Simulation summary

Compound & Space group & Method & Result & lab value \\
\hline
parkerite-type Ni$_3$Bi$_2$Se$_2$ & - & r²SCAN & CIELAB lightness L* 77; CIELAB red-green coordinate a* 1; b* 1; C* value in CIELAB color space 1 & - \\
BaPd$_3$Sb & Imma, #74 & r²SCAN & 5p orbital population per Sb atom (occupied states) 3.8; occupied Sb 5p band centre relative to E$_F$ -3.36 eV & - \\
Cs$_2$OsBr$_2$Cl$_4$ & I4/mmm, #139 & r2SCAN+rVV10 & formation energy from the elements -1.42 eV/atom & - \\
IrAgZn$_2$ & P4/mmm, #123 & r²SCAN & K$_0$ 142 GPa & - \\
Ti3FePt12 & P4/mmm & r²SCAN & total magnetic moment per atom 0.00 Bohr magnetons per atom & - \\
Fr$_4$NpO$_5$ & I4, #79 & r2SCAN+rVV10 shifted to the HSE06 gap & direct-transition absorption onset at α = 1 × 10⁴ cm⁻¹ 4.35 eV; theoretical optical absorption onset relative to E$_g$ 0.79 eV; direct-transition absorption onset at α = 10 × 10⁴ cm⁻¹ 4.89 eV; direct-transition absorption coefficient α(589 nm) 0.00 per μm; ideal PCE at 0.5 μm absorber thickness (direct transitions only) 0.0 % & - \\
Ti$_2$Te & Pnnm, #58 & r²SCAN & Fermi-level density of states 0.64 per eV per atom & - \\
Cs$_3$(B$_{12}$H$_{12}$)I & R$\bar{3}$m, #166 & r²SCAN & 11 component of the elastic stiffness tensor in Voigt notation 22.6 GPa; 12 component of the elastic stiffness tensor in Voigt notation 7.4 GPa; 13 component of the elastic stiffness tensor in Voigt notation 9.3 GPa; 33 component of the elastic stiffness tensor in Voigt notation 18.6 GPa; 44 component of the elastic stiffness tensor in Voigt notation 10.7 GPa; 14 component of the elastic stiffness tensor in Voigt notation 1.5 GPa & - \\
La$_2$OTe$_2$ & Ibam, #72 & r2SCAN+rVV10 & nearest-neighbour La–O distance 2.41 Å; nearest-neighbour La–Te distance 3.28 Å & - \\
InMoF$_6$ & Fm$\bar{3}$m, #225 & r2SCAN+U & 11 component of the elastic stiffness tensor in Voigt notation 257 GPa; 12 component of the elastic stiffness tensor in Voigt notation 21.4 GPa; 44 component of the elastic stiffness tensor in Voigt notation 12.0 GPa & - \\
ZnCrTi(PO$_4$)$_3$ & R3c, #161 & r2SCAN+U & hydrostatic pressure coefficient of the energy gap -4.2 meV/GPa; theoretical volumetric deformation potential of the energy gap 0.63 eV; theoretical slope of the minimum direct gap vs. ln(V/V$_0$) 0.27 eV; logarithmic derivative of the magnetic moment with respect to volume 0.07; bulk modulus under hydrostatic loading 150 GPa & - \\
Ra2Nb2O7 & Cmc21 & r²SCAN & formation energy from the elements -3.10 eV/atom & - \\
Y3Au3Al8 & C2/m & r²SCAN & average interband dielectric loss factor ε″ over the 800–2500 nm band 41 & - \\
Ba$_3$GaN$_3$ & P6$_3$/m, #176 & r²SCAN & K$_0$ 45 GPa & - \\
V4Ru5In & P4/mmm & r²SCAN & (ρλ)_max (worst transport axis) 52.0 ×10⁻¹⁶ Ω m²; charge-current spin polarization P$_j$ 12 % & - \\
Sr$_2$MgAg$_2$Zn & Ibam, #72 & r²SCAN & Bader volume averaged over Sr sites 23.5 Å³; Bader volume averaged over Mg sites 9.6 Å³; Bader volume averaged over Ag sites 42.4 Å³; Bader volume averaged over Zn sites 21.1 Å³ & - \\
Cu$_{14}$AlSi & Amm2, #38 & r²SCAN & formation energy from the elements -0.04 eV/atom & - \\
UMnAl$_2$ & Cmcm, #63 & r²SCAN & U-site μ$_{spin}$ magnitude (incl. SOC) 0.98 μB; Mn-site μ$_{spin}$ magnitude (incl. SOC) 0.68 μB; total spin magnetic moment with spin-orbit coupling 1.01 μB per formula unit & - \\
C20H14N4 & P-1 & r2SCAN+rVV10 & V/N 9.5 Å³/atom & volume = 10.10 Å³/atom (150 K, diffraction) \\
Y2CuAg & P4/mmm & r²SCAN & intraband plasma frequency 5.08 eV; RMS Fermi velocity 6.33 ×10⁵ m/s; bulk resistivity × electron mean free path 12.4 ×10⁻¹⁶ Ω m²; lowest free-carrier plasma energy 5.03 eV; maximum plasma frequency 5.18 eV; product of resistivity and electron mean free path along the most favourable axis 11.6 ×10⁻¹⁶ Ω m² & - \\
MgIrAsO$_6$ & P$\bar{3}$1c, #163 & r²SCAN & Fermi-level density of states 0.12 per eV per atom & - \\
VAl & Pmma, #51 & r²SCAN & V/N 14.3 Å³/atom & - \\
Ba$_3$Se$_2$S & Immm, #71 & r2SCAN+rVV10 & m*$_h$,b 0.68 m_0; m$_h$* along c 0.97 m_0; effective hole mass parallel to a 1.0 m_0 & - \\
FeCu$_3$ & R$\bar{3}$m, #166 & r²SCAN & V/N 11.6 Å³/atom & - \\